First-principles data

Hg₂MnPt₃Se₆ (mercury manganese platinum selenide) (space group P-3m1) by r2SCAN → maximum local magnetic moment 3.90 Bohr magnetons, magnetization 0.17 T, modulus of the electron spin polarization P(EF) 29 %, magnetic energy difference ΔE = E_other − EFM (lowest-energy other order) 6 meV per magnetic atom
NaSc₂VSe₄ (sodium scandium vanadium selenide) (space group P2/m) by r2SCAN+rVV10 → net magnetic moment μ 0.3 μ_B/atom
tetragonal Na3PS4 (space group P-421c) by PBE → average volume per atom 22 Å³ per atom [measured: volume 21.44 Å³/atom (300 K, diffraction)]
Na₄Ag₃Cl₇ (sodium silver chloride) (space group I4/mmm) by HSE06 → calculated smallest valence-to-conduction band separation at the same k-point 4.54 eV
sulvanite-type Cu₃TaSe₄ by HSE06 → calculated smallest valence-to-conduction band separation at the same k-point 3.09 eV, density ρ 6.01 g/cm^3, formation energy ΔEcp relative to the most competing phases -127 meV atom⁻¹
Lu-Mn-Ni compound LuMnNi₄ (space group P6₃mc) by r2SCAN → density ρ 9.71 g/cm^3, formation energy ΔEcp relative to the most competing phases 26 meV atom⁻¹, cohesive energy per atom 4.70 eV/atom, DOS at the Fermi level 0.89 per eV per atom
Mo₃S₇I₄ (space group R3) by HSE06 → calculated electronic band gap 2.2 eV
NaLiScF₅ (sodium lithium scandium fluoride) (space group Cmc2₁) by r2SCAN → ΔHf -3.6 eV/atom
KCuNiF6 (space group F-43m) by r2SCAN+U → maximum local magnetic moment 1.61 Bohr magnetons, magnetization 0.00 T
K₂Sr(O₂)₂ (space group P6₃/mmc) by r2SCAN → ΔHf -1.4 eV/atom
cubic KClO4 (space group F-43m) by diffusion Monte Carlo on cohesion (with LDA's fixed nodes, against r2SCAN) → ΔE_coh (DMC − DFT) -0.18 eV/atom
TlPaOS₂ (space group P4/nmm) by r2SCAN+rVV10 → average volume per atom 20 Å³ per atom
BaZnAsH (space group P4/nmm) by HSE06 → calculated electronic band gap 0.9 eV
Sr₃CdO₄ (strontium cadmium oxide) (space group R-3m) by r2SCAN+rVV10 → calculated electronic band gap 2.9 eV
Mn₂HfSb (manganese hafnium antimonide) (space group I4/mmm) by r2SCAN → calculated electronic band gap 0.0 eV
La-Ag-Cd-Sn compound La₃AgCd₃Sn₂ (space group P-62m), (11-20) slab by r2SCAN → γ_surf 0.9 J m⁻²